First-principles data

When InNaO (P4/mmm) is calculated with PBE, the DOS within ~0.4 eV of EF is 0.238 states/eV per atom.

We ran PET-OMat-S (machine-learned potential) on SSe4Sn5 (#166) and found that its cell volume per atom is 27.2 A^3/atom.

When B5GaN3P3 (#38) is calculated with r2SCAN+D3(BJ), the DOS within ~0.4 eV of EF is 0.275 states/eV per atom.

We ran AM05 on CGeSiSn (#8) and found that its cell volume per atom is 18.0 A^3/atom.

When Al2Ga (#164) (shear strain of +3% between the [1-100] and [0001] directions) is calculated with LDA, the DOS within ~0.2 eV of EF is 0.381 states/eV per atom.

We ran PBEsol on 2H-CSi (-1.2% isotropic strain within the (10-10) plane) (remark: without LO-TO splitting) and found that its ω_max(Γ) is 851 cm-1. Measurements on unstrained CSi (3C (zinc blende), F-43m) find a highest zone-centre phonon of 797.5 cm⁻¹ (292 K, FTIR reflectance).

When FeMnNiO4 (#74) is calculated with PBEsol (remark: doubtful: the average over energy may be far from the value at the Fermi level itself, and can even change the other way), the near-EF spin polarization is 69.84 %.

We ran LDA on Ge3N8Si3 (#44) (+1.5% isotropic strain within the (001) plane) and found that its cell volume per atom is 9.1 A^3/atom.

We ran rev-vdW-DF2 on PtSe4Zr (#11) (remark: doubtful) and found that its electron effective mass is 0.59 m0.

We ran PBEsol on CdSe4TiZn (#82) (remark: doubtful) and found that its electron effective mass is 0.81 m0.

When an isolated sheet of Cl2P2VZr is calculated with LDA, the ΔEf is -0.84 eV/atom.

We ran PBEsol on rocksalt SSc (#225) (-1.5% isotropic strain within the (110) plane) and found that its ρ is 3.806 g/cm³, its mean nearest-neighbor separation is 2.538 angstrom, its minimum first-shell distance around S is 2.538 angstrom, its distance from S to its farthest first-shell neighbor is 2.574 angstrom and its ε⊥ (normal to the (110) plane) is 1.265 %. Experiment gives unstrained SSc (NaCl type, Fm-3m) a density of 3.66 g/cm³ (298 K).